PbSn3O8 [P2] (carriers: both) was studied in HSE06 with spin-orbit coupling where it matters, at 300 K, where its electron density-of-states effective mass (HSE06) equals 0.20 m_0 and its HSE06 density-of-states hole mass mdh equals 6.50 m_0.
The (101) surface of Mn3Cu2As3 [I4/mmm] was studied in r2SCAN, where its work function equals 4.65 eV.
BeCr₂O₄ (beryllium chromite) [Fd3̄m] was studied in r2SCAN+U, where its maximum local moment m_max equals 2.38 μB, its saturation magnetization equals 0.00 T and its energy of the lowest non-ferromagnetic order relative to the ferromagnetic state equals -128 meV per magnetic atom. Measurements on BeCr2O4 (Pnma) find an ordered moment of 1.55 μB (for Cr, 4.2 K, Cr I site).
Within r2SCAN+rVV10, Nb₃Sb₂Te₅ [I4̄3m] (temperature: 300) is found to have a lattice thermal conductivity along the c axis at room temperature (BTE, r2SCAN) of 10.66 W/m-K.
Within HSE06, LaCuZnSb₂ [P3m1] is found to have a volume per atom of 25.7 Å³ per atom.
Within r2SCAN, AlB2-type BaGa₂ [P6/mmm] is found to have a r2SCAN square-wire resistivity ρ (w = 8 nm, T = 300 K) of 84.2 uOhm cm.
Sr2ScGaO5 [Ima2] (temperature: 300) was studied in Boltzmann equation in PET-MAD, on a structure that the potential relaxed and DFT didn't, where its isotropic average of the lattice thermal conductivity κl at room temperature from MLP-based BTE calculations equals 2.82 W/m-K, its lattice thermal conductivity (LTC) along the highest-LTC direction, MLFF-based BTE, 300 K equals 2.96 W/m-K, its κL along the lowest-κ direction at room temperature (MLIP, BTE) equals 2.59 W/m-K, its highest-to-lowest directional ratio of lattice thermal conductivity κl at room temperature obtained by solving the BTE with a machine learning potential (MLP) equals 1.14, its average isotopically pure lattice thermal conductivity at room temperature (BTE, machine-learning potential) equals 2.83 W/m-K and its mean frequency-normalised phonon linewidth at room temperature from MLIP-based Boltzmann transport equals 3.30 %.
LiGaSi₂SeS [P3̄m1] was studied in r2SCAN+rVV10, where its calculated density equals 3.26 g/cm^3, its formation energy with respect to competing phases equals 76 meV atom⁻¹ and its cohesive energy equals 4.01 eV atom⁻¹.
(B₃P₄H₁₆)(BF₄) [Cm] was studied in r2SCAN+rVV10, where its calculated density equals 1.47 g/cm^3, its formation energy with respect to competing phases equals 2 meV atom⁻¹ and its cohesive energy equals 3.57 eV atom⁻¹.
Within G₀W₀@r2SCAN, TiSn5O12 [Pc] (start: r²SCAN, carriers: electrons) is found to have a G0W0 electron effective mass along the lightest direction of 0.20 m_0, a G0W0 electron effective mass along the heaviest direction of 28.49 m_0, an assured G0W0 electron DOS effective mass of 0.43 m_0, a G0W0 Fermi surface complexity factor for electrons of 1.5 and an assured G₀W₀ conduction-band complexity factor of 1.5.
Within r2SCAN, Ta5S8 [P63/mmc] is found to have a shear modulus of elasticity of 72 GPa and a Young's modulus of elasticity of 175 GPa.
Within r2SCAN+rVV10, LiSb₂ [Fm3̄m] is found to have a volume per atom of 23.9 Å³ per atom.
Within r2SCAN+U, NaMoO2 [P63/mmc] is found to have a volume per atom of 11.8 Å³ per atom.
Within G0W0 with spin-orbit coupling, ordered In₀.₇₅Al₀.₂₅P [P4̄3m] is found to have a calculated VBM–CBM gap of 2.10 eV. Measurements on In0.75Al0.25P (alloy, P63mc) find a band gap of 2.05 eV (nanostructure, 300 K, cathodoluminescence).
The (001) surface of BeSiO3 [Ibam] was studied in r2SCAN, where its E_surf equals 1.38 J/m2.
Within PBEsol, NiP2 [Pnnm] is found to have a shear modulus of elasticity of 92 GPa and a Young's modulus of elasticity of 232 GPa.
Ge2SeS [Pmc21] was studied in HSE06, where its calculated minimum direct band gap equals 1.70 eV. Measurements on Ge2SeS (alloy, Pnma) find a smallest direct gap of 1.38 eV (polarised absorption and photoreflectance).
The (11-1) surface of Tl2Sn2S3 [C2/c] was studied in r2SCAN+rVV10, where its E_surf equals 0.36 J/m2.
Within r2SCAN+rVV10, ordered Mg₀.₃₇₅Cd₀.₆₂₅Se₂ [P1] is found to have a calculated density of 5.57 g/cm^3, a formation energy with respect to competing phases of 12 meV atom⁻¹ and a cohesive energy of 2.97 eV atom⁻¹.
Nb₃VB₈ [P6/mmm] was studied in r2SCAN, where its shear modulus of elasticity equals 215 GPa and its Young's modulus of elasticity equals 518 GPa.
Within r2SCAN, PdPtBe4 [Pmn21] is found to have a ΔHf of -0.53 eV atom⁻¹.
Within r2SCAN, CaYTe₂ [P4/mmm] is found to have a lowest principal plasma energy of 4.08 eV, a middle principal plasma frequency normalised by the highest of 1, a flat-surface absorptance averaged over the solar spectrum of 62 %, a luminous transmittance in daylight (10 nm film) of 91 %, a plasmonic figure of merit −ε′/ε″ at 633 nm of 0.00 and a spectral reflectance at 633 nm of 5 %.
Ca₆N₂Te₃ [R3̄c] was studied in r2SCAN, where its optical dielectric constant calculated with r2SCAN equals 6.00.
MgSi₂H₂Br₂ [R3̄m] was studied in r2SCAN+rVV10, where its B0 equals 22 GPa.